Simulation summary

mcconnellite (CuCrO₂) / LAK / μ_spin(Cr): 2.50 μ_B; vs expt.: ordered moment = 2.8 μB (for Cr, give or take 0.2, the largest moment of an elliptical helix, at 5 K, by neutron diffraction, on a single crystal)
orthorhombic Cr₇C₃ / revPBE / μ_spin(Cr): 0.00 μ_B
CrSi (chromium silicide) [P2₁3] / OFR2 / μ_spin(Cr): 0.83 μ_B
CrF₃ (chromium fluoride) [R-3c] / SCAN / μ_spin(Cr): 2.37 μ_B; vs expt.: ordered moment = 3 μB (rhombohedral VF3 type, for Cr, neutron diffraction)
uvarovite (Ca₃Cr₂Si₃O₁₂) / rev-vdW-DF2 / μ_spin(Cr): 2.39 μ_B
cubic CrN / vdW-DF-cx / μ_spin(Cr): 1.96 μ_B; vs expt.: ordered moment = 2.4 μB (for Cr, in the orthorhombic phase below the Néel point, by neutron diffraction)
211 MAX phase Cr₂AlC / optB88-vdW / μ_spin(Cr): 0.58 μ_B / μ_spin(C): 0.02 μ_B
CrSb2 [Pnnm] / LDA / μ_spin(Cr): 2.19 μ_B; vs expt.: ordered moment = 1.94 μB (marcasite, for Cr, neutron diffraction)
Cr₂GaC (chromium gallium carbide) [P6₃/mmc] / r²SCAN / μ_spin(Cr): 1.85 μ_B
spinel CdCr₂S₄ [Fd-3m] / RPBE / μ_spin(Cr): 2.78 μ_B; vs expt.: ordered moment = 3 μB (normal cubic spinel, single crystal, for Cr, 2 K, SQUID magnetometry)
CrAs [Pnma] / PBE+U / μ_spin(Cr): 3.32 μ_B / μ_spin(As): 0.35 μ_B; vs expt.: ordered moment = 1.7 μB (MnP type, for Cr)
Cr₃B₄ (chromium boride) [Immm] / rVV10 / μ_spin(Cr): 0.00 μ_B
LiCrGe2O6 [P21/c] / optB86b-vdW / μ_spin(Cr): 2.31 μ_B; vs expt.: ordered moment = 2.33 μB (for Cr)
SmCrO₃ (samarium chromium oxide) [Pnma] / r2SCAN+D3 (remark: 4f moments left out) / μ_spin(Cr): 2.33 μ_B
AlB2-type CrB₂ / vdW-DF3-opt2 / μ_spin(Cr): 1.12 μ_B; vs expt.: ordered moment = 0.5 μB (hexagonal C32 (AlB2-type), single crystal, for Cr, neutron scattering)
Cr3Ir [Pm-3n] / LDA / μ_spin(Cr): 0.00 μ_B
magnesiochromite (MgCr₂O₄) / r²SCAN / μ_spin(Cr): 2.41 μ_B; vs expt.: ordered moment = 2.63 μB (for Cr, 4.2 K)
Cr3C2 [Pnma] / MS2 / μ_spin(Cr): 1.31 μ_B / μ_spin(C): 0.07 μ_B
PdCrO₂ (palladium chromium oxide) [R-3m] / PBEsol / μ_spin(Cr): 2.10 μ_B; vs expt.: ordered moment = 2.2 μB (for Cr, at 2 K, by neutron diffraction, on a single crystal)
Cr₂(SO₄)₃ [R-3] / r2SCANh / μ_spin(Cr): 2.43 μ_B
Cr₂N (chromium nitride) [P-31m] / RPBE / μ_spin(Cr): 1.31 μ_B
Cr [Im-3m] / rVV10 / μ_spin(Cr): 0.75 μ_B; vs expt.: ordered moment = 0.59 μB (bcc, for Cr, antiferromagnetic, bulk)
Cr₂SiO₄ [Fddd] / vdW-DF2 / μ_spin(Cr): 2.69 μ_B